Computed values

* rocksalt YS in Fm-3m: B3LYP ΘD 346 K; vs measured: Debye temperature 358 K (single crystal, calorimetric, low-temperature specific heat)
* CsLaP₄O₁₂ in P2₁: SCAN calculated band-gap energy 6.05 eV
* CePt in Cmcm: r2SCAN+D3 Ce spin moment 0.91 μB
* rock-salt AgCl in Fm-3m: r2SCANh calculated smallest valence-to-conduction band separation at the same k-point 4.38 eV; vs measured: smallest direct gap 5.1 eV (roughly, at an unstated temperature, from the absorption edge)
* tetragonal spinel Mn₃O₄: RPBE volume per atom 11.8 Å³/atom; vs measured: volume 11.21 Å³/atom (diffraction)
* L12 TmIn₃: optB88-vdW E_form -0.37 eV atom⁻¹
* scheelite-type CaMoO₄: PBE0 volume per atom 13.1 Å³/atom; vs measured: volume 12.98 Å³/atom (diffraction)
* Ni₂MnGa in Fm-3m: rVV10 volume per atom 12.3 Å³/atom
* rhombohedral BiI₃ in R-3: r2SCANh calculated band-gap energy 3.29 eV; vs measured: band gap 1.7 eV
* columbite CoNb₂O₆: RPBE unit-cell edge length a 14.362 Å, lattice parameter b 5.860 Å, unit-cell edge length c 5.102 Å; vs measured: a = 14.134, b = 5.702, c = 5.038 Å (orthorhombic columbite, 2.5 K, Pbcn setting, diffraction, on the paper's own axes)
* BaIrO3 in Pm-3m: r2SCAN+D4 Ir spin moment 0.26 μB
* Cr₅Ge₃ in I4/mcm: RPBE E_form 0.02 eV atom⁻¹
* 3R-LaCuO₂: BEEF-vdW calculated smallest valence-to-conduction band separation at the same k-point 2.74 eV
* rock-salt EuSe in Fm-3m: optB86b-vdW unit-cell edge length a 6.038 Å; vs measured: a = 6.2 Å
* CsGdHgSe₃ in Cmcm: DFT-PBE (remark: in its own antiferromagnetic order) net magnetization 0.00 μ_B/atom
* V₆O₁₃ in C2/m: r2SCAN+rVV10 V spin moment 0.74 μB, O spin moment 0.14 μB
* zircon-type BiVO₄: revPBE polycrystalline shear modulus G 33.9 GPa, E (polycrystalline average) 91.2 GPa, polycrystalline Poisson's ratio ν 0.345, elastic modulus C11 150 GPa, elastic modulus C12 38.4 GPa, elastic modulus C13 76.9 GPa
* Be3Al2Si6O18 in P6/mcc: PBE0 polycrystalline shear modulus G 78.9 GPa, E (polycrystalline average) 207 GPa, polycrystalline Poisson's ratio ν 0.315, elastic modulus C11 313 GPa, elastic modulus C12 134 GPa, elastic modulus C13 124 GPa; vs measured: shear modulus 79.2 GPa (beryl, single crystal, 298 K), Poisson's ratio 0.306 (beryl, single crystal, 298 K, sample of density 2.724 g/cm3, Hill average from single-crystal elastic constants, ultrasonic pulse), C11 278.1 GPa (beryl, single crystal, 298 K), C12 128.9 GPa (hexagonal, single crystal, 298 K), C13 118.5 GPa (hexagonal, single crystal, 298 K)
* X2 phase Y₂SiO₅: r2SCANh unit-cell edge length a 14.407 Å, lattice parameter b 6.726 Å, unit-cell edge length c 10.410 Å, crystallographic angle β 122.22 °; vs measured: a = 14.406, b = 6.728, c = 10.421 Å (diffraction, on the paper's own axes)
* MoF₅ in C2/m: PBE+D3 (remark: D3 may have made this false) E_form -2.45 eV atom⁻¹; vs measured: formation enthalpy -1387 kJ/mol (alkaline hydrolysis calorimetry)
* Ir3Ge7-type Mo₃Sb₇: BLYP E_form 0.19 eV atom⁻¹
* YbP in Fm-3m: DFT-r2SCAN unit-cell edge length a 5.607 Å; vs measured: a = 5.555 Å (NaCl type)
* C15 HfCo₂: DFT (LDA) net magnetization 0.00 μ_B/atom
* Sr₃Cu₂Sc₂O₅S₂ in I4/mmm, on the r2SCAN structure: r2SCAN0 calculated band-gap energy 4.16 eV; vs measured: band gap 3.14 eV (undoped)